Computed values

At the vdW-DF3-opt2 level, cubic NbBaO3 shows a calculated band gap of 0.00 eV. At the LDA (VWN) level, cubic Zn7Ru (Fm-3m, no. 225) shows a density of states within about 0.2 eV of the Fermi level of 0.488 states/eV per atom. According to r2SCAN, orthorhombic Cu12AgNiGe2 (Imm2, no. 44) ((001) plane strained biaxially by -3.6%, remaining dimensions unchanged) has a density of states within about 0.4 eV of the Fermi level of 0.303 states/eV per atom and a mean in-plane stress, positive in tension of -15.47 GPa. At the HSE06 level, tetragonal Pd7Mo (I4/mmm, no. 139) (-1.5% (100) biaxial strain) shows a calculated band gap of 0.00 eV. According to WC, Ag2Cr3TaS8 (R-3m) (spins parallel) has a largest spin moment on one atom of 2.729 μB. At the r2SCAN+D3(BJ) level, orthorhombic CClN (Imm2, no. 44) shows a calculated band gap of 5.78 eV. At the PBEsol level, orthorhombic V2CrCN2 (Fmmm, no. 69) shows a density of states within about 0.4 eV of the Fermi level of 0.744 states/eV per atom and a largest spin moment on one atom of 1.187 μB. At the HSE12s level, monoclinic Cd8SeS3Te4 (Pm, no. 6) (under an applied pressure of 4 GPa) shows a calculated band gap of 0.98 eV. According to PET-MAD-S 1.6 (machine-learned potential), orthorhombic MoHf3C3N (Amm2, no. 38) (remark: without LO-TO splitting) has a top optical phonon of 670 cm⁻¹. According to MS-PBEl, ScRuZn5 (P4/mmm) (+1.2% biaxial strain in the (001) plane) (remark: doubtful: the differences between the cells may be largely numerical noise or rounding) has an energy relative to the unstrained cell of 1.254 meV/atom and a mean in-plane stress, positive in tension of 2.174 GPa. At the r2SCAN level, Ta4RhSi (I422) shows an energy of formation of -0.47 eV per atom. According to r2SCAN, tetragonal SnNiPd6 (P4/mmm, no. 123) has a calculated band gap of 0.00 eV. In the lab, In2SrO4 (orthorhombic, Pnma) shows a band gap of 3.67 eV (powder, diffuse reflectance). At the r2SCAN+D3(BJ) level, rhombohedral In2SrO4 (R-3m, no. 166) shows a calculated band gap of 1.31 eV. When Cu2USi2 (I4/mmm) is measured, the saturation moment per atom is 0.35 μB (single crystal, 2 K, magnetisation). At the HISS level, tetragonal Cu2USi2 (I4/mmm, no. 139) (remark: doubtful: the run may have ended in a false, metastable or unconverged electronic or spin state) shows a net moment of 0.07 μB per atom. According to r2SCAN, tetragonal MoLi2NaO4 (P-421m, no. 113) has a calculated band gap of 0.00 eV. At the PBEsol level, rhombohedral CuAgCl6 (R-3, no. 148) shows a volume of 21.7 Å³ per atom. According to PBEsol, monoclinic AlGaBAs3 (Cm, no. 8) has a longitudinal speed of sound in a polycrystal of 5.783 km/s, a transverse speed of sound in a polycrystal of 3.395 km/s and an elastic Debye temperature of 417.3 K. At the r2SCAN level, trigonal ZnCd5SSe5 (P3m1, no. 156) ((0001) plane strained biaxially by -3%, remaining dimensions unchanged) shows a calculated smallest direct gap of 1.070 eV. At the rVV10 level, monoclinic SnH7N3O3 (P21/c, no. 14) shows a lowest optical phonon at the zone centre (negative if imaginary) of 29.86 cm⁻¹. At the r2SCAN level, monoclinic C12H8AgN5Se3 (C2, no. 5) shows a hole mass (harmonic mean over directions) of 0.624 m_e. According to LDA, Sr2ZrAu3Sb4 (P-4m2) has a density of states within about 0.2 eV of the Fermi level of 0.441 states/eV per atom. According to rVV10, triclinic C10H12N2S4 (P-1, no. 2) (remark: doubtful) has a hole mass (harmonic mean over directions) of 1.649 m_e. At the HISS level, monoclinic HfZrSe2Te2 (P2/m, no. 10) (+3% strain along the [100] axis, no transverse cell relaxation) shows a calculated band gap of 0.23 eV. At the MACE-MPA-0 (machine-learned potential) level, tetragonal RuNb5 (P4/mmm, no. 123) (-2% (001) biaxial strain) shows an energy relative to the unstrained cell of 16.86 meV/atom and a mean in-plane stress, positive in tension of -7.857 GPa. At the PET-OMat-S (machine-learned potential) level, hexagonal Ni3Ir3Mo2 (P-6m2, no. 187) shows a shear modulus (Hill average) of 126.5 GPa, a Young's modulus (Hill average) of 329.2 GPa, an elastic constant C11 of 461.2 GPa, an elastic constant C12 of 186.2 GPa, an elastic constant C13 of 178.4 GPa and an elastic constant C33 of 479.8 GPa. At the HSE06 level, MgCdHg2Se4 (P3m1) (P3m1 order with 20% unlike pairs) shows a lattice constant a of 4.333 Å, a lattice constant c of 14.09 Å, a density of 6.190 g/cm³ and a mean distance to the nearest neighbour of 2.637 Å. According to PET-OMAD-S (machine-learned potential), Ti2Ir (I4/mcm) has an elastic constant C44 of 32.19 GPa and a Poisson's ratio (Hill average) of 0.445. According to rVV10, orthorhombic WTe3 (Cmcm, no. 63) (with the lattice vectors of NbTe3) has a density of states within about 0.2 eV of the Fermi level of 0.556 states/eV per atom, a shear modulus (Hill average) of 19.34 GPa, a Young's modulus (Hill average) of 49.05 GPa and a Poisson's ratio (Hill average) of 0.268. Experimentally, GaAs0.75Sb0.25 (alloy, F-43m) has a band gap of 1.08 eV (film, 300 K, photoemission). According to HSE06, rhombohedral Ga4As3Sb (R3m, no. 160) (with the lattice vectors of In4As3Sb) has a calculated band gap of 0.00 eV. According to PBEsol, cubic NiLuLiSi (F-43m, no. 216) (with the lattice vectors of LiScNiSi) has a calculated band gap of 0.82 eV. At the r2SCAN level, monoclinic GeTa2Se4 (C2/m, no. 12) shows a volume of 21.6 Å³ per atom. According to optB88-vdW, tetragonal Ag5Ca4Sr (P4/mmm, no. 123) ((001) plane strained biaxially by +1%, remaining dimensions unchanged) has a calculated band gap of 0.00 eV.